Calculations on yttrium carbide (Y2C) (space group R-3m) (+1.5% uniaxial strain parallel to [0001]) with PBEsol (remark: doubtful) yield an intraband plasma energy for polarisation parallel to the c axis of 1.714 eV.

Calculations on WMo2 intermetallic (space group I4/mmm) with r2SCAN yield a resistivity–mean free path product in the basal plane of 7.331 10⁻¹⁶ Ω m² and a ρ_0 × λ (∥ c) of 6.709 10⁻¹⁶ Ω m².

With PET-MAD-S 1.6 (machine-learned potential), we obtain for niobium molybdenum nitride (NbMoN2) (space group Imm2) a shear modulus (VRH average) of 146.9 GPa, a polycrystalline Young's modulus (Hill) of 364.1 GPa, a VRH Poisson's ratio of 0.239, a longitudinal acoustic velocity (polycrystalline average) of 7.049 km/s, a transverse wave speed c_T in a polycrystalline solid of 4.127 km/s and a θ_D^el of 623.4 K.

Calculations on calcium boride (CaB6) (space group Pm-3m) with PBEsol yield a longitudinal acoustic velocity (polycrystalline average) of 10.36 km/s, a transverse wave speed c_T in a polycrystalline solid of 5.832 km/s and a θ_D^el of 894.8 K. In experiments on it, the Debye temperature is 700 K (diffraction, x-ray).

With PBEsol, we obtain for ordered Sc0.5In0.5N (space group R-3m) a ΔE_f of -0.9 eV/atom.

Calculations on LaZn intermetallic (space group Pm-3m) with PBE yield a mean atomic volume of 27 Å^3/atom. In the lab, LaZn (Pm-3m) shows a volume of 26.37 Å³/atom (diffraction).

With PBEsol, we obtain for ordered NaI0.75Cl0.25 (space group Pm-3m) an ε_∞ (isotropic average) of 3.231, a mean long-wavelength refractive index of 1.797 and a birefringence (n_e − n_o) of 0.000.

Calculations on L12 YIn3 with vdW-DF-C09 yield a D(E) averaged from about 0.2 eV below to about 0.2 eV above E_F of 0.438 states/eV per atom and a mean Fermi speed of 7.384 10⁵ m/s.